At the DFT (PBEsol) level, MoGeSi [P4/mmm, #123] shows a formation energy of -0.4 eV per atom.

At the SevenNet-l3i5 (machine-learned potential) level, Mo3Ge2Si4 [C222, #21] shows a shear modulus (Hill average) of 58.66 GPa, a Young's modulus (Hill average) of 160.0 GPa, a Poisson's ratio (Hill average) of 0.364, a longitudinal speed of sound in a polycrystal of 6.233 km/s, a transverse speed of sound in a polycrystal of 2.884 km/s and an elastic Debye temperature of 398.7 K.

According to DFT (PBEsol), MgCa2Se3 [Cc, #9] (remark: doubtful) has a hole mass (harmonic mean over directions) of 4.341 m_e.

At the AM05 level, CsTlSe [C2/m] shows a volume of 42 Å³ per atom.

According to DFT (r2SCAN), ordered PbSe0.5S0.5 [C2/m, #12] has a formation energy of -0.7 eV per atom.

At the PET-OMat-S (machine-learned potential) level, ordered Mg0.25Hg0.75S0.25Te0.75 [Amm2, #38] shows a lowest optical phonon at the zone centre (negative if imaginary) of 15.80 cm⁻¹.

At the DFT (PBEsol) level, ZnCd6S7 [R3m, #160] shows an electron effective mass of 0.12 electron masses.

At the PET-OMat-S (machine-learned potential) level, ordered Cd0.6Zn0.4Se0.4Te0.6 [Imm2, #44] (+2% (010) biaxial strain) shows a volume of 32 Å³ per atom.

At the DFT (r2SCAN) level, AlGa3Ca [I4mm, #107] (under 2 GPa pressure) shows a change in volume of -3.075 %.

According to optB88-vdW, SiO2 [P-3m1] (remark: without LO-TO splitting) has a highest zone-center phonon of 828 cm⁻¹. In experiments on SiO2 (rutile (stishovite), P42/mnm), the highest zone-centre phonon is 967 cm⁻¹ (Raman scattering).

According to r²SCAN-L, Rh9MoCr2 [P-3m1, #164] has a density of states within about 0.4 eV of the Fermi level of 0.980 states/eV per atom, a spin polarisation near the Fermi level of 29.24 % and a largest spin moment on one atom of 2.490 μB.

At the RPA@r²SCAN level, LaFe2SiP [I4mm] shows a formation energy of -0.7 eV per atom.

According to revM06, SnCaK4Se2Te2 [Pm, #6] has a theoretical band gap of 3.0 eV.

According to DFT (r2SCAN), YAuS2 [P2/m] has a volume of 23 Å³ per atom.

At the vdW-DF-cx level, SnAg5 [R32, #155] (+3.6% (10-10) biaxial strain) shows a density of states within about 0.2 eV of the Fermi level of 0.255 states/eV per atom, an energy relative to the unstrained cell of 19.08 meV/atom and a mean in-plane stress, positive in tension of 4.658 GPa.

At the DFT (LDA) level, Zn2AlSbSO5 [P1, #1] shows a hole mass (harmonic mean over directions) of 0.929 m_e.

According to DFT (r2SCAN), GaAlAs2 [C2/m] (remark: without LO-TO splitting) has a highest zone-center phonon of 361 cm⁻¹.

At the DFT (PBEsol) level, Au2SbAsS4 [P1, #1] (-3% (010) biaxial strain) (remark: without LO-TO splitting) shows a highest zone-center phonon of 403 cm⁻¹.

According to MS1, SrCs2F4 [I4/mmm, #139] has a theoretical smallest direct gap of 6.391 eV.

At the PET-OMat-S (machine-learned potential) level, Ir4YSr [F-43m, #216] shows a shear modulus (Hill average) of 57.66 GPa, a Young's modulus (Hill average) of 155.2 GPa, an elastic constant C11 of 231.1 GPa, an elastic constant C12 of 136.5 GPa, an elastic constant C44 of 65.82 GPa and a Poisson's ratio (Hill average) of 0.346.

According to OFR2, HfTa2Si2C5 [P3m1, #156] has a formation energy of -0.1 eV per atom.

At the DFT (PBEsol) level, AlRhPt2 [P4/mmm, #123] (remark: without LO-TO splitting) shows a highest zone-center phonon of 244 cm⁻¹.

According to DFT (r2SCAN), InGaAl2Sb3As [Cm] (remark: without LO-TO splitting) has a highest zone-center phonon of 331 cm⁻¹.

According to SevenNet-l3i5 (machine-learned potential), CsRbPdCl4 [Pmmm] has a bulk modulus of 10 GPa.

At the DFT (PBEsol) level, CuScCaTe3 [Cmcm, #63] shows a formation energy of -1.1 eV per atom.

At the DFT (PBEsol) level, KRbTe [P4/nmm, #129] shows a theoretical smallest direct gap of 1.817 eV.

At the DFT (r2SCAN) level, GaAg2SrGe [Imm2, #44] shows a density of 6.792 g/cm³, a mean distance to the nearest neighbour of 2.759 Å, a lattice constant a of 4.254 Å, a lattice constant b of 4.516 Å, a lattice constant c of 11.35 Å and a mean distance from the Ag site to its first shell of neighbours of 2.703 Å.

At the vdW-DF3-opt2 level, La3MgO [Pm-3m, #221] (remark: without LO-TO splitting) shows a highest zone-center phonon of 336 cm⁻¹.

At the DFT (PBEsol) level, AlZn2Ti3 [P4/mmm, #123] shows a density of states within about 0.2 eV of the Fermi level of 0.967 states/eV per atom, a shear modulus (Hill average) of 52.22 GPa, a Young's modulus (Hill average) of 137.1 GPa, an elastic constant C11 of 147.6 GPa, an elastic constant C12 of 110.2 GPa and an elastic constant C13 of 105.4 GPa.

According to DFT (PBEsol), InSc2N3 [P-3m1, #164] (+1% axial strain along [0001] at fixed cross-section) has an energy relative to the unstrained cell of 1.266 meV/atom and a uniaxial stress, positive in tension of 3.797 GPa.

At the HISS level, CrB-type vanadium monoboride (-2.4% [010] uniaxial strain) shows a volume of 9 Å³ per atom. Experimentally, unstrained VB (Cmcm) has a volume of 9.43 Å³/atom (diffraction).

According to DFT (r2SCAN), In2SiS [I-42d, #122] (remark: doubtful) has a static dielectric constant of 15.